{"compound": "β-sodium disulfide", "method": "PBEsol", "calculated smallest valence-to-conduction band separation at the same k-point [eV]": 1.18}
{"compound": "RTP (rubidium titanyl phosphate)", "measured": "optical gap = 3.35 eV (along b, polarized transmission)", "method": "vdW-DF-cx", "calculated smallest valence-to-conduction band separation at the same k-point [eV]": 3.16}